At the r2SCAN+D4 level, wurtzite BN shows a lowest optical vibration of 488 cm⁻¹, a highest vibration at Γ, with the longitudinal shift of 1307 cm⁻¹ and a total width of the hyperbolic ranges of 45 cm⁻¹. At the phonons at Γ and the response to a field (r2SCAN) level, spinel ZnGa₂O₄ (temperature: 300, bands: hse06, carriers: holes, doping: 19) shows a static permittivity, as AMSET was given it of 10.5 and a polar phonon's effective energy of 76 meV. At the HSE level, Sb₂O₃ [No. 56] shows a volume of 17.9 Å³ per atom. Experimentally, it has a volume of 16.56 Å³/atom (diffraction). According to r2SCAN, for the best-conducting or the mean polarisation, Pd₃Ga₅Si [No. 44] has an energy of the lowest plasmon for the best-conducting or the mean polarisation of 15.12 eV. According to r2SCAN+rVV10, KNa₂BP₂ [No. 12] has a volume of 24.9 Å³ per atom. At the r²SCAN level, Ni₄P₃S₅ [No. 146] shows a volume of 14.4 Å³ per atom. According to r²SCAN, Mo₂GaC MAX phase has a volume of 13.2 Å³ per atom. According to r2SCAN+D4, CuHgSCl [No. 10] has a volume of 22.0 Å³ per atom. Experimentally, CuHgSCl (Pbam) has a volume of 22.36 Å³/atom (diffraction). At the GGA-PBEsol level, PtTl [No. 194] shows a resistivity at 300 K of 6.6 μΩ cm. At the r2SCAN, from the optical spectrum level, LiIrO₃ [No. 161] shows a plasma energy of the free electrons of 2.92 eV. According to r²SCAN, Pt₃Si [No. 140] has a share of sunlight that a flat surface absorbs of 43 %, a plasmonic quality −ε1/ε2 at 633 nm of 0.00, a reflectance at 633 nm of 56 %, a transmittance of daylight through a film 10 nm thick of 18 %, a contrast of the reflectance between polarisations at 633 nm of 7 points and a mean ε2 of the transitions between bands from 800 to 2500 nm of 37.6. At the GGA-PBEsol level, Cs₄CdC₁₆ [No. 164] (wavelength: 633, thickness: 10) shows a contrast of the reflectance between polarisations at 633 nm of 33 points and a redness a* less yellowness b* of 24. According to Boltzmann equation in PET-OMat (on a structure that the potential relaxed and DFT didn't), BaB2O3F2 [P31m] (temperature: 300) has a mean lattice thermal conductivity at 300 K by the Boltzmann equation in a learned potential of 5.40 W/(m K), a lattice thermal conductivity in its best direction at 300 K by the Boltzmann equation in a learned potential of 6.50 W/(m K), a lattice thermal conductivity in its worst direction at 300 K by the Boltzmann equation in a learned potential of 3.40 W/(m K), a ratio of the best direction's lattice thermal conductivity to the worst's at 300 K by the Boltzmann equation in a learned potential of 1.90, a mean lattice thermal conductivity with one isotope of each element at 300 K by the Boltzmann equation in a learned potential of 5.50 W/(m K) and a mean width of the phonons, as a share of their frequency, at 300 K by the Boltzmann equation in a learned potential of 1.8 %. At the HSE06 with spin-orbit coupling level, AuSbTe [No. 15] shows a valley splitting of the valence edge in HSE06 of 0.000 meV. At the GGA-PBEsol level, rutile MgF₂ shows a highest zone-centre line's slope with pressure of 7.58 cm⁻¹ per GPa, a highest zone-centre line's Grüneisen parameter of 1.48, a highest Raman-active line's slope with pressure of 7.58 cm⁻¹ per GPa, a least Grüneisen parameter of a zone-centre line above 50 cm⁻¹ of -5.58, a bulk modulus under hydrostatic pressure of 97 GPa and a highest vibration at Γ, without the longitudinal shift of 500 cm⁻¹. Experimentally, MgF2 (P42/mnm) has a highest zone-centre phonon of 515 cm⁻¹ (polarized Raman scattering at room temperature). At the an optimally tuned hybrid (PBE-based, with a spin-orbit correction) level, ordered Mg₀.₅Hg₁.₅F₃ [No. 155] shows a computed excess of the least direct gap over the band gap, by the optimally tuned hybrid of 0.26 eV.